Computed values

Ta4NbV3C8 (space group Pmm2, No. 25), Vac_Ta^{0} center (site 1 of 3), 32-atom cell, from the pure elements by DFT-PBEsol -> formation energy E_f 4.89 eV
KSbF6 (space group Fm-3m), (001) surface, 9.0 Å film by MACE-MPA-0 (machine-learned potential) -> E_surf 0.12 J m⁻²
BaSrSi (space group Pnma), (100) surface, 16.8 Å film by HISS+SOC -> electron affinity (EA) 1.43 eV
Cr2TeO6, (001) film, about 9 Å thick, with S for the outermost O by DFT (r2SCAN) -> net magnetization 0.44 μB/atom
NbIr (space group Pmma, No. 51), Au_Nb center (site 2 of 2), 1 in 12 by DFT-PBEsol -> substitution energy E_sub 1.09 eV
Sc8RuCu2 (space group C2/m, No. 12) by hybrid DFT (HSE06) (remark: doubtful: it includes the strain energy of another functional's geometry) -> formation energy from the elements -0.33 eV per atom
LaIrPtSi2(100) surface (space group P4/nmm, No. 129), 8.4 Å film by hybrid DFT (HSE06) -> mean density of states in a window of roughly ±0.2 eV centred on EF 0.393 states/eV per atom
Y5RuCu4, (110)-oriented film, about 7 Å thick, with Ag for the outermost Cu by DFT-PBEsol -> work function Φ 3.58 eV
Na2SiTeO6 (space group R3), neutral Te vacancy, 40-atom cell by hybrid DFT (HSE06) -> maximum local spin moment 0.756 Bohr magnetons
CN (space group Pnnm, No. 58) by hybrid DFT (HSE06) -> a-axis length 3.913 angstrom, b-axis lattice constant 5.261 angstrom, c-axis lattice parameter 2.357 angstrom [lab value: a = 3.935 Å (single crystal, synchrotron single-crystal XRD, on the paper's own axes)]
arsenopyrite-type IrN2, Be_N center (site 1 of 2), 1 in 24 by PET-MAD-S 1.6 (machine-learned potential) -> substitution energy E_sub 1.14 eV
CoNi3Ag2Al6 (space group I4mm, No. 107) by MACE-MPA-0 (machine-learned potential) -> vt (polycrystal) 2.813 km/s, θD^el 395.9 K
RbAu2PSe4(010) surface (space group I222, No. 23), 4.0 Å film by hybrid DFT (HSE06) -> electron affinity (EA) 2.87 eV
CsPtF6, (11-20)-oriented film, about 8 Å thick (on the ordered crystal's own axes), with Br for the outermost F by HISS+SOC -> mean density of states in a window of roughly ±0.2 eV centred on EF 0.537 states/eV per atom
La2RuIr3 (space group P63/mmc) by PET-OMat-S (machine-learned potential) -> elastic stiffness constant C44 41.11 GPa, VRH Poisson's ratio 0.339, longitudinal wave speed cL in a polycrystal 4.143 km/s, vt (polycrystal) 2.043 km/s, θD^el 254.9 K
Na3H2I (space group Immm, No. 71) by DFT-PBEsol -> bulk elastic modulus 20 GPa
Ga3NPSb (space group Cm), (010) surface, 3.7 Å film by DFT (r2SCAN) -> E_surf 0.39 J m⁻²
BaRh4Si4 (space group I4/m), As substituting for Si, 1 in 12 by DFT (r2SCAN) -> substitution energy E_sub 0.64 eV
Fe2Co3Ga (space group C2/m, No. 12) by DFT-PBEsol (remark: doubtful: the cell and its end members may not have kept one structure) -> ΔE_mix vs. C2/m Co5Ga and C2/m Fe5Ga -14.19 meV/atom
RuNi2Cu2Al5, (110)-oriented film, about 8 Å thick (on the ordered crystal's own axes), with In for the outermost Al by DFT-PBEsol -> nearest-neighbor distance averaged over all atoms 2.496 angstrom, geometric thickness (center to center of the outermost atoms) 7.589 angstrom, distance from a substituent to the closest unsubstituted atom of the slab 2.594 angstrom
Pd5HgAs (space group P4/mmm), neutral Hg-on-Pd antisite (11-fold site), 28-atom cell, from the pure elements by r2SCAN+D3(BJ)-ATM -> formation energy E_f 0.84 eV
La2PdAs(001) surface (space group Cmcm, No. 63), 6.5 Å film by DFT-PBEsol -> E_surf 1.17 J m⁻²
Nb3WO6 (space group P1, No. 1), V_O^{0} center (site 1 of 2), 30-atom cell, from the pure elements by DFT-PBEsol (remark: doubtful: it relaxed to a cell whose proportions differ from the given one's by over 8%) -> formation energy E_f 5.21 eV
Zr3Zn3N (space group Fd-3m), Ti substituting for Zr, 1 in 12 by r2SCAN+SOC -> mean density of states in a window of roughly ±0.4 eV centred on EF 0.619 states/eV per atom